{"formula": "Mn3O4", "sg": "I4_1/amd", "xc": "PBEsol+U, on the crystal relaxed again in that, with a U of 3.9 eV on Mn", "top Γ-point phonon frequency ν_max with the long-range dipole-dipole (LO-TO) correction [cm⁻¹]": 672}
{"formula": "BaMn2As2", "sg": "I4/mmm", "xc": "rev-vdW-DF2", "average volume per atom [Å³/atom]": 22}
{"formula": "Tl2Hg3Te4", "sg": "C2/c", "xc": "PBE0", "length of lattice vector a [Å]": 13.160, "unit-cell edge length b [Å]": 7.364, "c lattice constant [Å]": 14.422, "interaxial angle β [degrees]": 116.46}
{"formula": "PrAlO3", "sg": "R-3c", "xc": "r²SCANh", "remark": "of the electrons alone, at long wavelengths", "index of refraction": 2.03, "birefringence": 0.0203}
{"formula": "W", "sg": "Im-3m", "xc": "r²SCAN0", "elastic constant C33 [GPa]": 620, "elastic constant C44 [GPa]": 189, "elastic constant C66 [GPa]": 189, "measured": "C44 = 151.4 GPa (single crystal)"}
{"formula": "In2Te3", "sg": "Imm2", "xc": "r²SCAN+D4", "average volume per atom [Å³/atom]": 37, "measured": "In2Te3 (F-43m): volume = 35.18 Å³/atom (diffraction)"}
{"formula": "C14 ScFe2", "sg": "P6_3/mmc", "xc": "LDA", "ΔHf [eV/atom]": -0.2}
{"formula": "TmNi2B2C", "sg": "I4/mmm", "xc": "HSE", "remark": "4f moments left out", "total magnetic moment per atom [Bohr magnetons per atom]": 0.1}
{"formula": "A15 Mo3Ga", "xc": "revTPSS", "average volume per atom [Å³/atom]": 15, "measured": "volume = 15.05 Å³/atom (45 K, diffraction)"}
{"formula": "defect chalcopyrite ZnIn2Te4", "xc": "r²SCAN0", "ΔHf [eV/atom]": -0.6}
{"formula": "1T-TiTe2", "sg": "P-3m1", "xc": "vdW-DF-cx", "total magnetic moment per atom [Bohr magnetons per atom]": 0.0}
{"formula": "CuFeSe2", "sg": "P-42m", "xc": "r²SCANh", "site-resolved spin magnetic moment of Fe [Bohr magnetons]": 3.53}
{"formula": "BaHgS2", "sg": "Pmc2_1", "case": "on the r2SCAN+rVV10 structure", "xc": "HSE", "calculated minimum direct band gap [eV]": 2.04}
{"formula": "B1 LiCl", "xc": "r²SCAN+D3", "top Γ-point phonon frequency ν_max with the long-range dipole-dipole (LO-TO) correction [cm⁻¹]": 412, "zone-centre longitudinal optic mode frequency [cm⁻¹]": 412, "measured": "zone-centre LO phonon = 398 cm⁻¹ (NaCl type, infrared reflectivity oscillator fit)"}
{"formula": "LiBa4Ga5Se12", "sg": "P-421c", "xc": "HSE", "length of lattice vector a [Å]": 13.748, "c lattice constant [Å]": 6.549, "measured": "a = 13.591, c = 6.515 Å (93 K, diffraction)"}
{"formula": "SmRh2", "sg": "Fd-3m", "xc": "BEEF-vdW", "length of lattice vector a [Å]": 7.651, "measured": "a = 7.505 Å (diffraction)"}
{"formula": "H-phase Ti2AlC", "xc": "PBE0", "rigidity modulus μ of the isotropic aggregate [GPa]": 124, "isotropic modulus of elasticity E [GPa]": 293, "effective isotropic Poisson ratio": 0.181, "elastic constant C11 [GPa]": 330, "elastic constant C12 [GPa]": 87.2, "elastic constant C13 [GPa]": 61.5, "measured": "shear modulus = 118 GPa (polycrystal, ultrasonic speeds of sound), Young's modulus = 277 GPa (MAX phase), Poisson's ratio = 0.19"}
{"formula": "Y2Mo4O15", "sg": "P2_1/c", "xc": "PBE0", "length of lattice vector a [Å]": 6.910, "unit-cell edge length b [Å]": 9.575, "c lattice constant [Å]": 10.635, "interaxial angle β [degrees]": 104.82, "measured": "a = 6.811, b = 9.583, c = 10.512 Å (monoclinic, single crystal, 293 K, single-crystal X-ray diffraction, on the paper's own axes)"}
{"formula": "Mn2ZnAs2", "sg": "P-3m1", "case": "on the r2SCAN structure", "xc": "B3LYP", "calculated minimum direct band gap [eV]": 1.57}
{"formula": "Cs2AgVS4", "sg": "Fddd", "xc": "GGA-PBE", "calculated electronic band gap [eV]": 1.4}
{"formula": "zincblende ZnTe", "xc": "r²SCAN0", "top Γ-point phonon frequency ν_max with the long-range dipole-dipole (LO-TO) correction [cm⁻¹]": 210, "zone-centre longitudinal optic mode frequency [cm⁻¹]": 210, "measured": "zone-centre LO phonon = 210 cm⁻¹ (zincblende, 298 K)"}
{"formula": "RbCuZrS3", "sg": "Cmcm", "xc": "rVV10", "average volume per atom [Å³/atom]": 23}
{"formula": "B2 YIr", "xc": "r²SCAN0", "remark": "in its own antiferromagnetic order", "total magnetic moment per atom [Bohr magnetons per atom]": 0.0}
{"formula": "orthorhombic Cd2SnO4", "xc": "AM05", "average volume per atom [Å³/atom]": 13, "measured": "volume = 12.51 Å³/atom (diffraction)"}